{"formula": "Nb2BiTaLi4O12", "sg": "R3, no. 146", "case": "uniaxially strained by -1.5% along [0001]", "xc": "rev-vdW-DF2", "remark": "doubtful", "reciprocal of the direction-averaged inverse hole effective mass [m_0]": 3.231}
{"formula": "La2ZnSiO6", "sg": "P4/mmm", "xc": "PBEsol", "CBM effective mass [m_0]": 0.56}
{"formula": "BiSb5Se9", "case": "two-dimensional crystal", "xc": "PBE+D3", "conduction band minimum below the vacuum level [eV]": 5.0}
{"formula": "altaite (PbTe)", "case": "uniaxially strained by +0.75% along [111]", "xc": "PBE", "E_strain [meV per atom]": 0.231, "uniaxial stress (tension positive) [GPa]": 0.285}
{"formula": "CuAu-ordered GaP0.5As0.5", "sg": "P-4m2, no. 115", "xc": "HSE06", "theoretical band gap [eV]": 1.9, "expt.": "GaP0.5As0.5 (alloy, F-43m): band gap 2.0 eV (300 K)"}
{"formula": "AgRu", "sg": "Cmmm, no. 65", "case": "at a pressure of 9 GPa", "xc": "PBE", "theoretical band gap [eV]": 0.0}
{"formula": "K3CdFe2F9", "sg": "P4/mmm", "xc": "r2SCAN", "net magnetic moment μ [μB/atom]": 0.0}
{"formula": "InAlSiGeO7", "sg": "P1, no. 1", "xc": "r2SCAN", "volume [Å³ per atom]": 11}
{"formula": "In6AsSb5", "sg": "P3m1, no. 156", "xc": "PET-OMat-S (machine-learned potential)", "volume [Å³ per atom]": 35}
{"formula": "SnTi3S8", "sg": "P-4m2, no. 115", "case": "at a pressure of 10 GPa", "xc": "SevenNet-0 (machine-learned potential)", "volume [Å³ per atom]": 17}
{"formula": "ordered NiGe0.5Si0.5", "sg": "P2_1/m, no. 11", "case": "uniaxially strained by +1.2% along [100]", "xc": "PBEsol", "lattice parameter along the a axis [Å]": 5.290, "unit-cell edge length b [Å]": 3.351, "c-axis lattice parameter [Å]": 5.655, "D_calc [g/cm³]": 7.225, "average nearest-neighbor distance ⟨dNN⟩ [Å]": 2.296, "shortest Ge–neighbor distance in the first coordination shell [Å]": 2.332}
{"formula": "SnEuN2", "sg": "P3m1, no. 156", "case": "(0001) in-plane biaxial strain of +1.6%", "xc": "PBE", "net magnetic moment μ [μB/atom]": 1.6}
{"formula": "CdHgS2", "sg": "P3m1", "case": "-3.6% biaxial strain in the (10-10) plane", "xc": "PBEsol", "softest optical mode frequency at q = 0 (negative if unstable) [cm-1]": 25.40}
{"formula": "SnCa", "sg": "Cmcm, no. 63", "case": "uniaxially strained by -1% along [001]", "xc": "PBE", "maximum distance from Ca to its first-shell neighbors [Å]": 3.806, "average transverse strain [%]": 0.261}
{"formula": "hcp Rh", "sg": "P6_3/mmc, no. 194", "case": "[0001] axis strained by +1%, remaining dimensions unchanged", "xc": "revPBE", "theoretical band gap [eV]": 0.0, "expt.": "unstrained Rh (phase not stated): band gap 0 eV (a metal, no gap)"}
{"formula": "ZrTe2", "sg": "P-3m1, no. 164", "xc": "LDA+SOC", "mean density of states in a window of roughly ±0.2 eV centred on EF [states/eV per atom]": 0.367, "average band velocity magnitude at EF [10⁵ m/s]": 4.930}
{"formula": "InCu7O4", "sg": "C2/m", "case": "-1% biaxial strain in the (001) plane", "xc": "revTPSS", "theoretical minimum direct band gap [eV]": 0.425}
{"formula": "B2 MnNi", "sg": "Pm-3m, no. 221", "xc": "MACE-MPA-0 (machine-learned potential)", "remark": "without LO-TO splitting", "highest optical phonon frequency at Γ [cm-1]": 222}
{"formula": "ordered Ga0.5Al0.5N", "sg": "Cm, no. 8", "xc": "HSE06@PBE", "theoretical band gap [eV]": 4.3}
{"formula": "Cd2Sn2S3Se", "sg": "Pm", "xc": "LDA", "remark": "doubtful: it includes the strain energy of another functional's geometry", "ΔEf [eV atom⁻¹]": -0.5}
{"formula": "AlSc2N3", "sg": "P-3m1, no. 164", "case": "P3m1-type order, 33% pairs of dissimilar atoms", "xc": "PBE0", "remark": "doubtful: it includes the strain energy of another functional's geometry", "energy difference ΔE with respect to the P-3m1 arrangement having 33% dissimilar-atom pairs [meV per atom]": 0.620}
{"formula": "TiC", "sg": "P6_3/mmc, no. 194", "xc": "PET-OMAD-S (machine-learned potential)", "ΔEf [eV atom⁻¹]": -0.6, "expt.": "TiC (Fm-3m): formation enthalpy -186 kJ/mol (298 K, calorimetry)"}
{"formula": "ordered W0.5Mo0.5S2", "case": "two-dimensional crystal, in-plane εxx = εyy = -1.5%", "xc": "GFN1-xTB (tight binding)", "E_strain [meV per atom]": 5.353, "mean normal membrane stress (tension positive) [N/m]": -1.953}
{"formula": "Ta4GaTe4Se4", "sg": "F-43m", "xc": "r2SCAN", "remark": "doubtful", "mean density of states in a window of roughly ±0.4 eV centred on EF [states/eV per atom]": 0.405}